Ba2ZrHfO6 (P4/mmm) / LAK (remark: doubtful) / hole eff. mass (directional harmonic avg.): 1.221 m_e
PbZrBa2O6 (P4/mmm) / PW91 / effective mass of electrons: 0.19 m_e
BaNbO2S (P4/mmm) / DFT (LDA) / c33: 253.6 GPa / c44: 40.08 GPa / Poisson's ratio (Hill): 0.285 / polycrystalline longitudinal elastic wave velocity vl: 6.387 km s⁻¹ / isotropic aggregate VS: 3.499 km s⁻¹ / Debye temperature derived from elastic moduli: 457.9 K
PbGe9 (Imm2) / DFT (LDA) / volume per atom: 24.1 Å³/atom
CdPbZr2S6 (Pmm2) / DFT-PBEsol (remark: doubtful) / effective mass of electrons: 0.45 m_e
PtAl2 (I4/mmm), -1% biaxial strain in the (001) plane / DFT-PBE / DOS within ~0.2 eV of EF: 0.236 states/eV per atom / Fermi velocity averaged over the Fermi surface: 9.647 10⁵ m/s / E_strained − E_unstrained: 2.746 meV/atom / average in-plane normal stress (+ tensile, − compressive): -2.918 GPa
OsSb2 (Pnnm) / GW (G0W0 from PBE) / computed band gap: 0.76 eV; vs expt.: band gap 0.21 eV (powder, 298 K, diffuse reflectance)
rock-salt CsF (Fm-3m) / DFT-r2SCAN / computed band gap: 6.11 eV; vs expt.: band gap 10.0 eV
PdNiSi2 (P21/m), +1.5% biaxial strain in the (001) plane, other dimensions held / WC / DOS within ~0.4 eV of EF: 0.297 states/eV per atom
ZrVSiGe (Pmm2) / optB86b-vdW / computed band gap: 0.00 eV
Ir2GeSi2 (I4/mmm), +2.25% biaxial strain in the (001) plane / DFT-r2SCAN / DOS within ~0.2 eV of EF: 0.433 states/eV per atom / E_strained − E_unstrained: 16.05 meV/atom / average in-plane normal stress (+ tensile, − compressive): 6.624 GPa
Nb2HfCN2 (I4mm) / vdW-DF-cx / DOS within ~0.2 eV of EF: 0.304 states/eV per atom
InAuSSe (R3m), at 6 GPa / DFT (LDA) / DOS within ~0.2 eV of EF: 0.453 states/eV per atom / Fermi velocity averaged over the Fermi surface: 5.937 10⁵ m/s
1T-hafnium diselenide (P-3m1), +1% biaxial strain in the (0001) plane / r2SCAN+rVV10 / effective mass of electrons: 0.53 m_e
Ni2CoFe (Pmmm), -3% biaxial strain in the (001) plane, other dimensions held / revPBE / computed band gap: 0.00 eV
AlGaInSb3 (Imm2) / DFT (LDA) (remark: doubtful: the gap is so narrow that the bands may be inverted) / hole eff. mass (directional harmonic avg.): 0.058 m_e
α-lithium nitride, +2% biaxial strain in the (0001) plane / DFT-r2SCAN / E_strained − E_unstrained: 4.180 meV/atom / average in-plane normal stress (+ tensile, − compressive): 2.938 GPa
Eu3STe2 (P-3m1) / DFT-PBE / theoretical density: 6.566 g/cm³ / average distance from each atom to its closest neighbor: 3.116 Å / length of lattice vector a: 4.441 Å / lattice constant c: 11.00 Å / average nearest-neighbor distance at the 6-coordinate Eu site: 3.156 Å
ordered Sc0.8Al0.2N (C2/m) / DFT-PBE / average nearest-neighbor distance at the 6-coordinate Al site: 2.159 Å
GaIn2N3 (Cm), -2.4% uniaxial strain along [001] / DFT-PBE / distance from Ga to its farthest first-shell neighbor: 2.033 Å / mean transverse normal strain: 0.753 %
Ni3PtGe4 (Pm) / DFT-PBE / formation energy: -0.32 eV atom⁻¹
wurtzite magnesium telluride, -4.5% biaxial strain in the (0001) plane / MACE-MPA-0+D3(BJ) (machine-learned potential) / volume per atom: 31.3 Å³/atom; vs expt.: unstrained MgTe (P63mc): volume 32.42 Å³/atom (diffraction)
Pt2SnS2Te3Se, nanosheet, +2.4% uniaxial strain along a shortest lattice vector / DFT-PBEsol (remark: doubtful) / hole eff. mass (directional harmonic avg.): 0.858 m_e
PbGe3O8 (Immm) / SevenNet-0 (machine-learned potential) / volume per atom: 11.0 Å³/atom